Computed values

Calculations on B19 WIr [Pmma] (-0.75% biaxial strain in the (100) plane) with HSE yield a mean atomic volume of 14.6 A^3/atom. Experimentally, unstrained WIr (Pmma) has a volume of 14.78 Å³/atom (diffraction).